Computed values

| crystal | space group | case | theory | remark | result | expt. |
|---|---|---|---|---|---|---|
| iron(II) sulfide (FeS) | P4/nmm | - | rev-vdW-DF2 | doubtful | lattice constant c 4.973 Å | a = 3.68, c = 5.04 Å (mackinawite) |
| Ba2PbSn3O9 | P4/mmm | +2% uniaxial strain along [100] | r2SCAN meta-GGA | - | lattice constant c 12.29 Å; density 7.707 g/cm³; mean distance to the nearest neighbour 2.225 Å; shortest distance from O to its first shell of neighbours 2.022 Å; longest distance from O to its first shell of neighbours 2.100 Å; mean transverse strain -0.471 % | - |
| niggliite (PtSn) | - | -1% uniaxial strain along [11-20] | DFT (PBE) | - | lattice constant c 5.513 Å; density 12.49 g/cm³; mean distance to the nearest neighbour 2.768 Å; shortest distance from Sn to its first shell of neighbours 2.779 Å; longest distance from Sn to its first shell of neighbours 2.781 Å; mean transverse strain 0.445 % | unstrained PtSn (NiAs type, P63/mmc): a = 4.103, c = 5.428 Å; unstrained PtSn (niggliite, nickeline group, P63/mmc): density 13.18 g/cm³ |
| Hf1 N2 Nb1 | P-6m2 | +1% uniaxial strain along [11-20] | DFT (PBEsol) | - | lattice constant c 5.492 Å; density 11.35 g/cm³; mean distance to the nearest neighbour 2.207 Å; shortest distance from Nb to its first shell of neighbours 2.195 Å; longest distance from Nb to its first shell of neighbours 2.207 Å; mean transverse strain -0.242 % | - |
| Li1 Mn1 S2 | R-3m | -2.25% biaxial strain in the (10-10) plane | DFT (PBE) | not the ground state | lattice constant c 17.69 Å; density 3.288 g/cm³; mean distance to the nearest neighbour 2.451 Å; shortest distance from Mn to its first shell of neighbours 2.407 Å; longest distance from Mn to its first shell of neighbours 2.546 Å; strain normal to the (10-10) plane 2.395 % | - |
| Fe2 Pd1 Ru1 | P4/mmm | -0.75% biaxial strain in the (100) plane | DFT (PBEsol) | not the ground state | lattice constant c 5.840 Å; density 10.22 g/cm³; mean distance to the nearest neighbour 2.543 Å; shortest distance from Fe to its first shell of neighbours 2.522 Å; longest distance from Fe to its first shell of neighbours 3.071 Å; strain normal to the (100) plane 1.289 % | - |
| Al2 Ga1 | I4/mmm | -0.8% uniaxial strain along [100] | DFT (PBEsol) | doubtful: the k-mesh, or the interpolation on it, may be too coarse | lattice constant c 11.67 Å; density 4.133 g/cm³; mean distance to the nearest neighbour 2.827 Å; shortest distance from Ga to its first shell of neighbours 2.844 Å; longest distance from Ga to its first shell of neighbours 2.935 Å; mean transverse strain 0.233 % | - |
| Fe2 Si3 | P-4c2 | +1.5% uniaxial strain along [100] | DFT (PBEsol) | - | lattice constant c 8.356 Å; density 5.566 g/cm³; mean distance to the nearest neighbour 2.198 Å; shortest distance from Si to its first shell of neighbours 2.183 Å; longest distance from Si to its first shell of neighbours 2.442 Å; mean transverse strain -0.586 % | - |
| HfZrNi6 | P-6m2 | -1.5% biaxial strain in the (10-10) plane | DFT (PBEsol) | - | lattice constant c 4.178 Å; density 10.51 g/cm³; mean distance to the nearest neighbour 2.470 Å; shortest distance from Zr to its first shell of neighbours 2.572 Å; longest distance from Zr to its first shell of neighbours 2.641 Å; strain normal to the (10-10) plane 1.329 % | - |
| Co3Sn2S2 | R-3m | +4.5% biaxial strain in the (10-10) plane | DFT (PBE) | - | lattice constant c 13.76 Å; density 6.812 g/cm³; mean distance to the nearest neighbour 2.325 Å; shortest distance from Sn to its first shell of neighbours 2.661 Å; longest distance from Sn to its first shell of neighbours 3.068 Å; strain normal to the (10-10) plane -3.225 % | unstrained Co3Sn2S2 (rhombohedral, R-3m): density 7.29 g/cm³ (123 K, calculated from X-ray cell); unstrained Co3Sn2S2 (shandite, R-3m): c = 13.17 Å (hexagonal setting, powder XRD) |
| Ge1 Si2 Sn3 | P3m1 | -0.5% biaxial strain in the (10-10) plane | DFT (PBE) | - | lattice constant c 10.53 Å; density 4.741 g/cm³; mean distance to the nearest neighbour 2.563 Å; shortest distance from Sn to its first shell of neighbours 2.622 Å; longest distance from Sn to its first shell of neighbours 2.856 Å; strain normal to the (10-10) plane 0.325 % | - |
| C5 Si4 Sn1 | I-4m2 | +3% biaxial strain in the (100) plane | DFT (PBEsol) | - | lattice constant c 23.22 Å; density 4.057 g/cm³; mean distance to the nearest neighbour 1.945 Å; shortest distance from Sn to its first shell of neighbours 2.148 Å; longest distance from Sn to its first shell of neighbours 2.163 Å; strain normal to the (100) plane -0.889 % | - |
| Ge2 Lu2 O5 | P-3m1 | at 6 GPa | DFT (PBE) | doubtful | lattice constant c 12.32 Å; density 7.921 g/cm³; change in volume -11.97 % | - |
| S2 Se8 Sn5 | P-3m1 | - | PBE+D3(BJ) | doubtful | lattice constant c 29.79 Å | - |
| Al1 Ga1 O6 Sc2 | P-6m2 | -1.2% uniaxial strain along [11-20] | DFT (PBEsol) | - | lattice constant c 11.65 Å; density 4.427 g/cm³; mean distance to the nearest neighbour 1.936 Å; shortest distance from Al to its first shell of neighbours 1.861 Å; longest distance from Al to its first shell of neighbours 1.876 Å; mean transverse strain 0.385 % | - |
| B12 C2 Ti1 | R-3m | - | DFT (PBEsol) | doubtful | lattice constant c 12.82 Å; mean distance from the Ti site to its 2 nearest neighbours 1.932 Å | - |
| Co1 Ir1 | R-3m | +1.6% uniaxial strain along [11-20] | DFT (PBE) | not the ground state | lattice constant c 12.59 Å; density 16.01 g/cm³; mean distance to the nearest neighbour 2.605 Å; shortest distance from Co to its first shell of neighbours 2.605 Å; longest distance from Co to its first shell of neighbours 2.706 Å; mean transverse strain -0.382 % | - |
| Na2BaMgPNO8 | P3 | +3.6% uniaxial strain along [11-20] | DFT (PBE) | - | lattice constant c 7.230 Å; density 3.634 g/cm³; mean distance to the nearest neighbour 1.732 Å; shortest distance from N to its first shell of neighbours 1.320 Å; longest distance from N to its first shell of neighbours 1.450 Å; mean transverse strain -1.031 % | - |
| Co6 Cu1 Fe5 Pt2 | P4mm | - | DFT (PBEsol) | doubtful | lattice constant c 20.66 Å | - |
| 19H-SiC | P3m1 | +2% biaxial strain in the (10-10) plane | DFT (PBE) | - | lattice constant c 49.14 Å; density 3.053 g/cm³; mean distance to the nearest neighbour 1.904 Å; shortest distance from Si to its first shell of neighbours 1.903 Å; longest distance from Si to its first shell of neighbours 1.941 Å; strain normal to the (10-10) plane -0.617 % | unstrained SiC (phase not stated): density 3.21 g/cm³ (pore-free); unstrained SiC (α, 19-layer, P3m1): a = 3.073, c = 47.75 Å |
| Cd1 O4 Sn3 | P4mm | - | rVV10 | doubtful | lattice constant c 9.461 Å | - |
| SbBP2 | P-3m1 | - | rev-vdW-DF2 | doubtful | lattice constant c 15.55 Å | - |
| Au1 In1 S1 Se1 | P3m1 | - | PBE+D3(BJ) | doubtful | lattice constant c 6.826 Å | - |
| SnCdS2 | P4/mmm | +3% uniaxial strain along [100] | r2SCAN meta-GGA | - | lattice constant c 5.601 Å; density 5.452 g/cm³; mean distance to the nearest neighbour 2.801 Å; shortest distance from Sn to its first shell of neighbours 2.801 Å; longest distance from Sn to its first shell of neighbours 2.835 Å; mean transverse strain -0.991 % | - |
| C1 Pb1 Sn1 Te1 | R3m | - | rVV10 | doubtful | lattice constant c 25.49 Å | - |
| Al3 In1 O6 | R3 | +1.5% biaxial strain in the (11-20) plane | DFT (PBEsol) | - | lattice constant c 13.52 Å; density 5.011 g/cm³; mean distance to the nearest neighbour 1.904 Å; shortest distance from O to its first shell of neighbours 1.865 Å; longest distance from O to its first shell of neighbours 2.083 Å; strain normal to the (11-20) plane -1.002 % | - |
| InGaPAs | R3m | -0.75% uniaxial strain along [11-20] | DFT (PBE) | - | lattice constant c 20.30 Å; density 4.824 g/cm³; mean distance to the nearest neighbour 2.457 Å; shortest distance from In to its first shell of neighbours 2.550 Å; longest distance from In to its first shell of neighbours 2.671 Å; mean transverse strain 0.178 % | - |
| Mg2Zn3O5 | R-3m | +2% uniaxial strain along [11-20] | DFT (PBE) | - | lattice constant c 37.12 Å; density 5.365 g/cm³; mean distance to the nearest neighbour 2.125 Å; shortest distance from Mg to its first shell of neighbours 2.109 Å; longest distance from Mg to its first shell of neighbours 2.163 Å; mean transverse strain -0.523 % | - |
| Sr2HfSnO6 | I4/m | +1% uniaxial strain along [110] | DFT-LDA | - | lattice constant c 8.138 Å; density 7.238 g/cm³; mean distance to the nearest neighbour 2.144 Å; shortest distance from O to its first shell of neighbours 2.032 Å; longest distance from O to its first shell of neighbours 2.060 Å; mean transverse strain -0.204 % | - |
| NbMo2N3 | P-6m2 | -1% biaxial strain in the (10-10) plane | r2SCAN meta-GGA | - | lattice constant c 17.02 Å; density 8.906 g/cm³; mean distance to the nearest neighbour 2.178 Å; shortest distance from Nb to its first shell of neighbours 2.207 Å; longest distance from Nb to its first shell of neighbours 2.214 Å; strain normal to the (10-10) plane 0.886 % | - |
| LiCo7O8 | R-3m | - | DFT (PBE) | doubtful | lattice constant c 14.84 Å | - |
| C1 Hf1 N4 Ti4 | R3m | -2% uniaxial strain along [11-20] | DFT (PBE) | - | lattice constant c 37.56 Å; density 7.224 g/cm³; mean distance to the nearest neighbour 2.136 Å; shortest distance from Hf to its first shell of neighbours 2.224 Å; longest distance from Hf to its first shell of neighbours 2.260 Å; mean transverse strain 0.470 % | - |